* Sr3Zr2SnO9 (P4/mmm): MACE-MPA-0 (machine-learned potential) volume 14 Å³/atom
* intermetallic Pd2Au7Sn3 (P3m1, trigonal): DFT (PBEsol) volume 18 Å³/atom
* platinum palladium nickel silicide (PtPd2NiSi4) (Pm, monoclinic), at 1.5 GPa: PET-MAD-S 1.6 (machine-learned potential) volume 14 Å³/atom
* SiO2 (P6222, hexagonal), +2% biaxial strain in the (0001) plane: PET-OMAD-S (machine-learned potential) volume 14 Å³/atom; vs expt.: unstrained SiO2 (P6222): volume = 13.23 Å³/atom (diffraction)
* Cd3SeTe2 (I-4m2, tetragonal), -3.6% uniaxial strain along [100]: DFT (PBE) volume 34 Å³/atom
* tin magnesium selenide (SnMgSe2) (P-6m2, hexagonal): r²SCAN+rVV10 volume 33 Å³/atom
* B2NAs (Cmm2, orthorhombic): r²SCAN+D3(BJ) volume 14 Å³/atom
* SnMgGe2O4 (I4mm, tetragonal), at 0.5 GPa: DFT-LDA volume 15 Å³/atom
* strontium zirconium lead oxide (Sr2ZrPbO6) (Amm2, orthorhombic): DFT (PBEsol) volume 15 Å³/atom
* W2PtNi (Pmmm): DFT (PBEsol) volume 14 Å³/atom
* NbLiNCl (P-6m2, hexagonal): PET-OMat-S (machine-learned potential) volume 14 Å³/atom
* titanium tungsten iridium silicide (Ti4W3IrSi8) (Pm, monoclinic), at 4 GPa: DFT (PBEsol) volume 14 Å³/atom